compound  symmetry  case  functional  remark  result  experimental value
triclinic Cd4AuAlB4F28  P-1  -  DD-RSH-CAM  -  calculated Eg (DD-RSH-CAM) 6.89 eV  -
monoclinic Al2Ga2NbZr  C2/m  -  r2SCAN  -  mass density 6.22 g/cm³; formation energy ΔEcp relative to the most competing phases 106 meV atom⁻¹; energy of cohesion 4.62 eV per atom; total density of states (TDOS) at EF 0.29 per eV per atom  -
cubic SnIrMg  F-43m  -  derived from r2SCAN, and from the RPA on the lowest face (on RPBE's orbitals, with r2SCAN's relaxation)  -  product of shear modulus and interatomic spacing divided by the surface energy in the random phase approximation 8.8  -
monoclinic Mg7Ge9O24  P2  -  an optimally tuned hybrid with spin-orbit coupling  -  calculated Eg 3.73 eV  -
(112) tetragonal Pa3ScN4 surface  P4/nmm  -  r2SCAN  -  specific surface energy 1.84 J/m2  -
Ir2Nb9N8  R3m  -  LDA  -  total magnetic moment per atom 0.00 μ_B/atom  -
tetragonal Ti39PdN40  I4  -  r2SCAN  -  mass density 5.51 g/cm³; energy of cohesion 6.60 eV per atom; total density of states (TDOS) at EF 0.40 per eV per atom  -
Mg4V2O9  Ibam  -  r2SCAN+U  -  formation energy per atom -2.66 eV per atom  -
double perovskite WCa3O6  -  -  r2SCAN  -  mass density 5.18 g/cm³; formation energy ΔEcp relative to the most competing phases 9 meV atom⁻¹; energy of cohesion 6.18 eV per atom  -
(201) orthorhombic LiCl·H2O surface  Pmma  -  r2SCAN+rVV10  -  specific surface energy 0.36 J/m2  -
hexagonal BiSr2Ba2LiTe3  P63/mmc  -  HSE06  -  calculated minimum direct band gap 2.05 eV; calculated band gap including spin-orbit coupling 0.76 eV  -
TlBiGe2O6  P-1  -  r2SCAN  -  atomic volume 15.5 Å³ per atom  -
Lu5Se6S2  P4332  (100) surface  r2SCAN  -  E_vac − E_VBM 5.67 eV  -
Ba2ZnGaAsO3  P21/c  -  an optimally tuned hybrid (PBE-based, with a spin-orbit correction)  -  calculated optimally tuned hybrid-functional separation between the lowest direct gap and the fundamental gap 0.00 eV  -
rhombohedral Pd7Ba3B2  R-3m  H interstitial defect  r2SCAN  -  change in total magnetization of the cell upon insertion of one H atom 0.00 Bohr magnetons  -
Sc2TeSe  R3m  -  r2SCAN+rVV10  -  atomic volume 22.4 Å³ per atom  -
Sc3SbTe2  Immm  -  r2SCAN+rVV10  -  mass density 5.62 g/cm³; formation energy ΔEcp relative to the most competing phases 42 meV atom⁻¹; energy of cohesion 4.68 eV per atom; total density of states (TDOS) at EF 0.62 per eV per atom  -
Zn2NiO4  P4122  gap: HSE06, wavelength: 589, thickness: 500  an independent-particle absorption spectrum (r2SCAN, shifted to HSE06's gap)  -  calculated absorption onset relative to the band gap 0.12 eV; refractive index at 589 nm 3.21; birefringence at 589 nm 0.120  -
(112) triclinic TaPaGa2Ca4O12 surface  P-1  -  r2SCAN  -  specific surface energy 1.14 J/m2  -
(100) NbO-type ReN surface  -  slab: large  r2SCAN  -  E_ads(H) from r2SCAN -0.73 eV; E_ads(S) from r2SCAN -2.34 eV; difference in adsorption energies (H minus S) at the r²SCAN level 1.60 eV  -
tetragonal PtSc2ThSrGeN  P4/nmm  -  r2SCAN  -  mass density 7.58 g/cm³; formation energy ΔEcp relative to the most competing phases 16 meV atom⁻¹; energy of cohesion 5.61 eV per atom; total density of states (TDOS) at EF 0.37 per eV per atom  -
(221) orthorhombic AlFeLi2O4 surface  C2221  -  r2SCAN  may be polar  specific surface energy 1.40 J/m2  -
Ti2MoSi  F-43m  (211) surface  r2SCAN  -  specific surface energy 2.03 J/m2  -
(10-11) rhombohedral In2Mg24Te13Se13 surface  R3  -  r2SCAN  -  specific surface energy 0.44 J/m2  -
Zr4TiC5  R-3m  -  PBEsol  -  bulk modulus B0 240 GPa  -
rhombohedral ZrLi2N2  R-3m  -  r2SCAN  -  mass density 4.22 g/cm³; energy of cohesion 4.63 eV per atom  -
delafossite-type NbCuN2  -  -  HSE06  -  calculated Eg 1.17 eV  optical gap = 1.3 eV (optical absorption onset)
Ca9Pt2O9  I4/mmm  -  r2SCAN  the magnetic order is undecided  total magnetic moment per atom 0.08 μ_B/atom  -
Pd2GaO6  P42/mnm  -  r2SCAN  -  calculated Eg 0.00 eV  -
(001) tetragonal AuFe surface  P4/nmm  -  r2SCAN  -  specific surface energy 1.18 J/m2  -
monoclinic SnCa2Se3  C2/m  -  DD-r2SCANH with spin-orbit coupling  -  calculated Eg 2.66 eV  -
rhombohedral CaGe2As2  R-3m  -  r2SCAN+rVV10, with faces that a learned potential relaxed and DFT didn't  -  5 nm particle formation energy from slabs optimized with a machine learning potential rather than DFT -0.386 eV per atom  -